Simulation summary

HfFeGe2 [Immm] | PBE | lattice constant a 5.267 Å | lattice constant b 7.976 Å | lattice constant c 17.55 Å
HgGa$_{2}$S$_{4}$ [I$\bar{4}$, No. 82], keeping the HgGa$_{2}$Se$_{4}$ lattice | PET-OMat-S (machine-learned potential) | shear modulus (Hill average) 18.85 GPa | Young's modulus (Hill average) 43.99 GPa | elastic constant C11 38.34 GPa | elastic constant C12 10.94 GPa | elastic constant C13 14.45 GPa | elastic constant C33 42.64 GPa
NbAs [Fm-3m] | SCAN | volume 18 Å³ per atom [experimental value: NbAs (I41md): volume 17.39 Å³/atom (diffraction)]
GeTiO3 [P4mm] | HSE06 | calculated band gap 3.0 eV
Sn$_{3}$As$_{4}$ [I$\bar{4}$3d, No. 220], at a pressure of 20 GPa | PBEsol | lattice constant a 8.021 Å | density 8.440 g/cm³ | mean distance to the nearest neighbour 2.696 Å | mean distance from the As site to its 3 nearest neighbours 2.696 Å
Ti$_{8}$N$_{5}$ [P$\bar{4}$m2, No. 115], +1.5% isotropic strain within the (100) plane | r2SCAN | lattice constant c 8.723 Å | density 4.905 g/cm³ | mean distance to the nearest neighbour 2.060 Å | shortest distance from N to its first shell of neighbours 2.019 Å | longest distance from N to its first shell of neighbours 2.246 Å | strain normal to the (100) plane -1.224 %
RhCo$_{4}$Ag [P$\bar{6}$, No. 174], +4.5% isotropic strain within the (10$\bar{1}$0) plane | PBEsol | density of states within about 0.2 eV of the Fermi level 0.987 states/eV per atom | spin polarisation near the Fermi level -69.28 % | largest spin moment on one atom 1.899 μB
OsSb2 [Pnnm], -2% uniaxial strain along [100] | r2SCAN | longest distance from Sb to its first shell of neighbours 3.268 Å | mean transverse strain 0.632 %
In$_{4}$GaN$_{3}$As$_{2}$ [R3m, No. 160] | r²SCAN+D4 | density of states within about 0.2 eV of the Fermi level 0.149 states/eV per atom
Mn$_{2}$NiPd [Pmmm, No. 47], keeping the Mn$_{2}$PtPd lattice | LDA (VWN) | density of states within about 0.4 eV of the Fermi level 0.706 states/eV per atom | largest spin moment on one atom 3.568 μB
YLaSiGeO$_{7}$ [P1, No. 1], +2.4% isotropic strain within the (010) plane | MACE-MPA-0 (machine-learned potential) | volume 15 Å³ per atom
cubic AlP | HSE06@PBE | calculated band gap 2.3 eV [experimental value: band gap 2.45 eV (300 K, indirect absorption edge)]
θ-CuGa2 [P4/mmm], -2.25% biaxial strain in the (001) plane | r2SCAN | volume 15 Å³ per atom [experimental value: unstrained CuGa2 (P4/mmm): volume 15.59 Å³/atom (diffraction)]
1T-HfSe$_{2}$ | HSE06 | calculated band gap 1.0 eV [experimental value: band gap 1.31 eV (20 K, transmittance and thermoreflectance)]
Mn$_{2}$Ir$_{5}$AlB$_{2}$ [P4/mbm, No. 127] | PBE | largest spin moment on one atom 3.810 μB
RbScF$_{4}$ [P4/mbm, No. 127] | PET-MAD-S 1.6 (machine-learned potential) | lowest optical phonon at the zone centre (negative if imaginary) -72.87 cm⁻¹
Ni | LDA | elastic Debye temperature 530.1 K [experimental value: Debye temperature 375 K (fcc, mean value)]
WTeO$_{6}$ [P2$_{1}$, No. 4] | PET-OMat-S (machine-learned potential) | shear modulus (Hill average) 105.0 GPa | Young's modulus (Hill average) 245.3 GPa | Poisson's ratio (Hill average) 0.168 | longitudinal speed of sound in a polycrystal 6.505 km/s | transverse speed of sound in a polycrystal 4.109 km/s | elastic Debye temperature 564.0 K
CdZn$_{3}$Se$_{3}$Te [Pmm2, No. 25] | PET-OMAD-S+D3(BJ) (machine-learned potential) | bulk modulus 61 GPa
Mg$_{2}$Cu$_{3}$Au [R$\bar{3}$m, No. 166] | r²SCAN+D4 (remark: doubtful: it includes the strain energy of another functional's geometry) | formation energy -0.2 eV per atom
Hf2NS [P4/mmm] | PBE+SOC | density of states within about 0.2 eV of the Fermi level 0.516 states/eV per atom | mean Fermi velocity 8.000 10⁵ m/s
LuCoO$_{3}$ perovskite [Pnma, No. 62] | r2SCAN | net magnetic moment 0.0 μB per atom
CdGeP$_{2}$ [R3m, No. 160], +1.5% isotropic strain within the (0001) plane | PET-OMat-S (machine-learned potential) | volume 24 Å³ per atom [experimental value: unstrained CdGeP2 (I-42d): volume 22.15 Å³/atom (diffraction)]
NaLiTaNbO$_{6}$ [C2, No. 5], +2% isotropic strain within the (100) plane | SevenNet-l3i5 (machine-learned potential) | energy relative to the unstrained cell 4.427 meV/atom | mean in-plane stress, positive in tension 2.559 GPa
rutile GeO$_{2}$ [P4$_{2}$/mnm, No. 136] | CHGNet 0.3.0 (machine-learned potential) | volume 10 Å³ per atom [experimental value: volume 9.22 Å³/atom (diffraction)]
GeTi [Pm$\bar{3}$m, No. 221] | PET-OMAD-S (machine-learned potential) | volume 16 Å³ per atom
Bh CoPt [P$\bar{6}$m2, No. 187] | optB88-vdW (remark: doubtful: it includes the strain energy of another functional's geometry) | formation energy 0.0 eV per atom [experimental value: CoPt (P4/mmm): formation enthalpy -26.8 kJ/mol, or -0.139 eV/atom (ordered)]
ordered Hf$_{0.5}$Zr$_{0.5}$O$_{2}$ [Pc, No. 7], (001) plane strained biaxially by +1.6%, remaining dimensions unchanged | HSE06@PBE | calculated band gap 5.8 eV
TaNb$_{2}$Ru$_{3}$ [P4/mmm, No. 123] | PW91 | density of states within about 0.2 eV of the Fermi level 1.031 states/eV per atom
Mg3Hg5S7Se [P3m1] | MACE-MPA-0 (machine-learned potential) | formation energy -0.6 eV per atom
ZnSb$_{2}$TiS$_{6}$ [R3, No. 146] | PBEsol+U | volume 21 Å³ per atom
L12 AuCu$_{3}$ [Pm$\bar{3}$m, No. 221], keeping the PdCu$_{3}$ lattice | PW91 | calculated band gap 0.0 eV [experimental value: unstrained AuCu3 (Pm-3m): band gap 0 eV (a metal, no gap)]